Within rev-vdW-DF2, monoclinic As$_{2}$Se$_{3}$ (arsenic(III) selenide) (No. 12) (remark: doubtful: it includes the strain energy of another functional's geometry) is found to have a formation energy of -0.12 eV/atom. Experiment gives As2Se3 (P21/c) a formation enthalpy of -86.11 kJ/mol (powder, 298.15 K, fluorine combustion calorimetry).
Within r2SCAN meta-GGA, Pd6Te5Se (R32) (remark: doubtful: it includes the strain energy of another functional's geometry) is found to have a formation energy of -0.33 eV/atom.
Within MACE-MPA-0 (machine-learned potential), tetragonal Ni$_{3}$Zn$_{2}$Ga (No. 123) is found to have a formation energy of -0.30 eV/atom.
Within PET-OMAD-S (machine-learned potential), Al4P3Sb (R3m) is found to have a formation energy of -0.41 eV/atom.